{"formula": "FeZn3Ni3Ge", "sg": "P4mm", "xc": "MACE-MPA-0 (machine-learned potential)", "bulk modulus B [GPa]": 122}
{"formula": "Heusler Rh2CuSn", "sg": "Fm-3m", "xc": "PET-OMat-S (machine-learned potential)", "bulk modulus B [GPa]": 173}
{"formula": "tetragonal Ba2AlNbO6", "sg": "P4/mmm", "case": "in the Pb2AlNbO6 lattice", "xc": "PBE", "bulk modulus B [GPa]": 194}
{"formula": "hexagonal Ga2TeSe", "sg": "P-6m2", "xc": "PBE+D3(BJ)", "bulk modulus B [GPa]": 29}
{"formula": "antifluorite Mg2Sn", "experiment": "bulk modulus = 41.66 GPa (298 K, adiabatic)", "xc": "PBEsol", "bulk modulus B [GPa]": 44}
{"formula": "trigonal NbS2", "sg": "P-3m1", "experiment": "NbS2 (phase not stated): bulk modulus = 57 GPa", "xc": "rev-vdW-DF2", "bulk modulus B [GPa]": 49}
{"formula": "orthorhombic Ga3PAs2", "sg": "Imm2", "xc": "PBEsol", "bulk modulus B [GPa]": 74}
{"formula": "2H-CuScO2", "sg": "P6_3/mmc", "xc": "r2SCAN", "bulk modulus B [GPa]": 150}
{"formula": "tetragonal GeHfO2S", "sg": "P4/mmm", "xc": "SevenNet-0 (machine-learned potential)", "bulk modulus B [GPa]": 133}
{"formula": "tetragonal ZrGeO4", "sg": "P4/nbm", "experiment": "ZrGeO4 (I41/a): bulk modulus = 238 GPa", "xc": "PBEsol", "bulk modulus B [GPa]": 234}
{"formula": "trigonal GeSe2", "sg": "P-3m1", "xc": "vdW-DF-cx", "bulk modulus B [GPa]": 44}
{"formula": "rhombohedral Sc2Se3", "sg": "R-3m", "xc": "PET-OMat-S+D3(BJ) (machine-learned potential)", "bulk modulus B [GPa]": 38}
{"formula": "tetragonal Sr2AlNbO6", "sg": "P4/mmm", "xc": "PBE", "bulk modulus B [GPa]": 163}
{"formula": "monoclinic Cd5Pb3Te8", "sg": "Cm", "xc": "PET-MAD-S 1.6 (machine-learned potential)", "bulk modulus B [GPa]": 26}
{"formula": "rock-salt SnSe", "sg": "Fm-3m", "experiment": "SnSe (Pnma): bulk modulus = 31 GPa (isothermal)", "xc": "LDA", "bulk modulus B [GPa]": 61}
{"formula": "tetragonal NaMgAs", "sg": "P4/nmm", "xc": "PBEsol+D3(BJ)-ATM", "bulk modulus B [GPa]": 39}